First-principles data

Sb at the Si position in Y3Si2I (P-3m1) (sublattice concentration 1/8) was studied in SevenNet-0 (machine-learned potential) (remark: doubtful: it relaxed to a cell whose proportions differ from the given one's by over 8%), where its substitutional energy equals -1.06 eV. Within LDA, a free-standing 2D crystal of Sb2Se3 (Pnma) (1-layer) is found to have an ionisation energy of 5.22 eV. Measurements on Sb2Se3 (orthorhombic, Pbnm setting, Pnma) find an ionisation energy of 5.13 eV ((100) face, XPS valence band edge and secondary electron cut-off). A (100)-oriented film of AgCuIn4 (~10 Å thick) was studied in PBEsol, where its a-axis length equals 5.347 angstrom, its b lattice parameter equals 6.773 angstrom, its mean distance to the closest neighbouring atom equals 2.720 angstrom and its height difference Δz between the highest and lowest atoms equals 8.711 angstrom. Zr4H7O (P-43m) was studied in MACE-MPA-0 (machine-learned potential), where its Voigt–Reuss–Hill shear modulus equals 48.14 GPa, its aggregate Young's modulus Y (VRH) equals 130.6 GPa, its Γ-point frequency of the computational cell's topmost phonon branch equals 1267 cm^-1, its excess enthalpy over a mechanical mixture of Fm-3m ZrH2 and Fm-3m ZrO2 equals 38.84 meV atom⁻¹, its Poisson's ratio νH in the Hill approximation equals 0.357 and its longitudinal wave velocity of the polycrystalline aggregate equals 6.216 km/s. the BiSc2N3(010) surface (Immm) (thickness t = 9.6 Å) was studied in PBE, where its calculated band gap equals 1.44 eV. the Ni3In2Sb2(010) surface (Cm) (thickness t = 6.1 Å) was studied in LDA, where its mean density of states in a window of roughly ±0.2 eV centred on EF equals 0.624 states/eV per atom. Within PBE, a neutral Te vacancy (site 1 of 2) in Zn4SSeTe2 (P3m1) (32-atom cell) is found to have a calculated largest energy gap near the Fermi level of 0.659 eV and a calculated occupied-unoccupied gap of 0.659 eV. A (11-20)-oriented film of YAlO3 (thickness t ≈ 11 Å (ordered-cell indices), S substitution at the outermost O sites) was studied in PBE, where its calculated band gap equals 3.24 eV. Within SevenNet-0 (machine-learned potential), Pb3SSe2 (Immm) is found to have an atomic volume of 29.1 Å3/atom. A (10-10)-oriented film of SiO2 (~7 Å thick, outermost O replaced by Se) was studied in HSE06@PBE, where its EA equals 4.28 eV. A sheet of In4Ga2Se5S (Cm) (1 layer) was studied in PBE+D3(BJ), where its electron effective mass equals 0.19 m_e. HgZn5S4Se2 (Cm) was studied in HSE06+D3(BJ)-ATM, where its calculated band gap equals 1.92 eV. Within PBEsol, the NiTeSe(11-20) surface (P3m1) (thickness t = 5.6 Å) is found to have an E_vac − EF of 4.93 eV. HfWC (P3m1) was studied in PET-OMat-S (machine-learned potential), where its single-crystal elastic constant C44 equals 92.23 GPa, its Poisson's ratio νH in the Hill approximation equals 0.291, its longitudinal wave velocity of the polycrystalline aggregate equals 4.963 km/s, its polycrystalline transverse sound velocity equals 2.693 km/s and its Debye temperature (elastic) equals 370.0 K. The (001) surface of rock-salt MgS (Fm-3m) (10.4 Å film) was studied in r2SCAN, where its calculated band gap equals 3.57 eV. Within optB88-vdW, the cubic K3Sb(110) surface (thickness t = 8.7 Å) is found to have an EA of 1.96 eV. In experiments on K3Sb (cubic, Fm-3m), the electron affinity is 0.9 eV (p-type). The (11-20) surface of Mg2CdZnO4 (R-3m) (4.6 Å film) was studied in PBE+D3(BJ) (remark: doubtful: it includes the strain energy of another functional's geometry), where its surface energy γ equals 2.09 J/m². A free-standing 2D crystal of TiSnS4 (C2/m) (thickness of 2 layers) was studied in PBE (remark: doubtful), where its mean density of states in a window of roughly ±0.2 eV centred on EF equals 0.141 states/eV per atom. The (100) surface of PdNi5 (C2/m) (15.1 Å film) was studied in PBEsol, where its mean distance to the closest neighbouring atom equals 2.419 angstrom, its height difference between the highest and lowest nuclei in the film equals 13.56 angstrom and its smallest interatomic separation equals 2.343 angstrom. Within LAK, TaNb2VO10 (Pm) is found to have a calculated largest energy gap near the Fermi level of 1.907 eV and a calculated occupied-unoccupied gap of 1.907 eV. Within HSE06@PBE, neutral In on the Ga site in InGaO3 (R-3) (40-atom supercell) is found to have a calculated largest energy gap near the Fermi level of 2.978 eV and a calculated occupied-unoccupied gap of 2.978 eV. In the lab, undoped InGaO3 (β-Ga2O3 type, C2/m) shows a band gap of 3.3 eV (approximate). Hf4ZrSe10 (C2/m) was studied in r2SCAN+D3(BJ), where its a-axis length equals 13.98 angstrom, its b lattice parameter equals 3.754 angstrom, its c-axis lattice parameter equals 14.39 angstrom, its calculated density equals 7.015 g/cc, its mean distance to the closest neighbouring atom equals 2.663 angstrom and its interaxial angle β in the conventional cell equals 92.19 °. Neutral interstitial Li in TaSiC2 (P63mc) (supercell size: 32 atoms, reference: pure elements) was studied in PBEsol (remark: doubtful: it includes the strain energy of another functional's geometry), where its E_f equals 0.24 eV. Ti2WGe6 (C222) was studied in PET-OMAD-S (machine-learned potential), where its atomic volume equals 15.2 Å3/atom.